DFT results

HSE06 hybrid DFT gives AlPO4 (I-4, #82) (at a (001) biaxial strain of -1.5%) a computed widest DOS gap near the Fermi level E_F of 7.637 eV and a computed energy of the lowest unoccupied state relative to the highest occupied state of 7.637 eV. In the lab, unstrained AlPO4 (phase not stated) shows an optical gap of 8.1 eV. DFT (PBEsol) predicts that intermetallic PdNi (R-3m, #166) has a total magnetic moment per atom of 0.53 μ_B/atom. PBE+D3(BJ) predicts that the (0001) surface of α-quartz SiO2 (P3221) (5.5 Å film) has a computed direct gap E_g,dir of 3.618 eV. Experimentally, bulk SiO2 (P42/mnm) has an optical gap of 8.75 eV (single crystal, 290 K, optical absorption threshold). DFT (PBEsol) predicts that a (11-20) slab of indium gallium aluminum phosphide In2Ga2AlP5 (R3m, #160) (6.0 Å thick film) has a CBM depth below vacuum of 4.93 eV. SevenNet-0 (machine-learned potential) predicts that a neutral Nb-on-Mo antisite in NbMoN2 (Pmm2) (32-atom cell, from the pure elements) has an E_form of -1.27 eV. PET-OMat-S+D3(BJ) (machine-learned potential) gives Se-site P (site 3 of 6) in HfSn3S2Se6 (P3m1, #156) (1 in every 18 substituted) an energy of substitution of 2.07 eV. PET-OMat-S (machine-learned potential) gives a neutral Mo antisite on the W site in tungsten molybdenum silicide WMoSi4 (Cmme, #67) (pure-element reservoirs, 36-atom supercell) an E_form of -0.48 eV. SCAN gives GaB2P3 (P3m1, #156) a computed widest DOS gap near the Fermi level E_F of 0.244 eV and a computed energy of the lowest unoccupied state relative to the highest occupied state of 0.244 eV. DFT (PBE) gives a (110) slab of titanium silicide TiSi (Fm-3m, #225) (3.6 Å thick film) a surface energy of 1.81 J/m². r2SCAN meta-GGA gives a (100) slab of scandium indium nitride ScIn2N3 (Cmc2_1, #36) (5.3 Å thick film) a CBM depth below vacuum of 4.20 eV. DFT (PBEsol) gives P substituting for S in a sheet of MoSTe (8.33% P) a thickness between the outermost atoms of 3.373 Å, a mean distance between the dopant and its 3 nearest neighbours of 2.397 Å and a relative change in area per atom of 0.601 %. DFT (PBE) gives a neutral Ga antisite on the In site in In2GaB3N3P3 (P31m, #157) (periodic cell with 36 atoms) a mean outward relaxation of the nearest neighbours around the defect of -0.129 Å and a maximum host-atom displacement of 0.130 Å. DFT-LDA gives the (100) intermetallic Mg2Hg surface (Pnma, #62) (6.1 Å thick film) a DOS within ~0.2 eV of E_F of 0.352 states/eV per atom. HSE06 hybrid DFT gives the (11-20) surface of GaAlPSb (P3m1) (12.3 Å film) a computed direct gap E_g,dir of 1.393 eV. HSE06 hybrid DFT predicts that a neutral O vacancy in a sheet of H2MnO2 (periodic cell with 35 atoms) (remark: not the ground state; doubtful) has an ionization potential of 3.02 eV. HSE06@PBE gives the (010) surface of NaNO2 (Imm2) (5.5 Å film) an ionization potential of 7.66 eV. HSE06 hybrid DFT gives P substituting for Se (site 1 of 4) in Mo3SSe4Te (Cm) (1 in 12) (remark: doubtful) a total spin moment m_s of the cell of 0.250 μB and a maximum local spin moment of 0.043 μB. optB88-vdW gives an atomically thin sheet of Sn2GeZnO4 (Pm, #6) (2-layer-thick film) a computed E_gap of 1.34 eV. RPBE gives In-site Ge in copper indium fluoride CuInF4 (C2/m, #12) (1 in every 5 substituted) a total spin moment m_s of the cell of 1 μB and a maximum local spin moment of 0.195 μB. PET-OMat-S (machine-learned potential) gives Ga-site Si (site 3 of 5) in gallium aluminum arsenide Ga5AlAs6 (P3m1, #156) (1 in every 15 substituted) an energy of substitution of 1.01 eV. revPBE gives a neutral O vacancy (site 2 of 2) in HfZrSi2O8 (I-4m2, #119) (periodic cell with 36 atoms) a computed widest DOS gap near the Fermi level E_F of 2.813 eV and a computed energy of the lowest unoccupied state relative to the highest occupied state of 2.813 eV. r2SCAN meta-GGA predicts that Si-site Al in MoGeSi (I4mm, #107) (1 in every 9 substituted) (remark: doubtful) has a DOS within ~0.4 eV of E_F of 0.177 states/eV per atom. DFT (PBEsol) gives the neutral N self-interstitial in zirconium niobium nitride ZrNbN2 (P-6m2, #187) (periodic cell with 36 atoms) a maximum host-atom displacement of 0.650 Å. WC predicts that the (11-20) surface of Fe2SeTe (P-6m2) (8.0 Å film) has a DOS within ~0.2 eV of E_F of 1.304 states/eV per atom, a spin polarization P close to the Fermi level of -47.37 % and a maximum local spin moment of 3.223 μB.